| Crystal | Symmetry | System | experimental value | Functional | Result |
|---|---|---|---|---|---|
| Ti33GeSi14 | #22 | - | - | r2SCAN | bulk modulus B0 132 GPa |
| AgBi11Ta4O28 | P1 | (110) surface | - | r2SCAN | surface energy σ 0.58 J/m2 |
| ZrPtBa3Se4S2 | #9 | - | - | r2SCAN | formation energy from the elements -1.85 eV/atom |
| Fe15Mn39GeB | #1 | - | - | r2SCAN | density ρ 7.06 g cm⁻³; formation energy ΔEcp relative to the most competing phases 120 meV/atom; cohesion energy 3.59 eV/atom; DOS at EF 0.71 per eV per atom |
| Zr2HfC3 | #12 | - | - | r2SCAN | density ρ 8.53 g cm⁻³; formation energy ΔEcp relative to the most competing phases 3 meV/atom; cohesion energy 7.79 eV/atom; DOS at EF 0.13 per eV per atom |
| Ga4ZnMn3 | #123 | - | - | r2SCAN | density ρ 7.37 g cm⁻³; formation energy ΔEcp relative to the most competing phases 29 meV/atom; cohesion energy 2.97 eV/atom; DOS at EF 0.35 per eV per atom |
| TiO | #148 | - | TiO (Fm-3m): volume = 9.11 Å³/atom (diffraction) | r2SCAN | mean atomic volume 10.6 Å³ per atom |
| In3AsSe3(110) | #31 | - | - | r²SCAN+rVV10 | ionization energy 5.98 eV |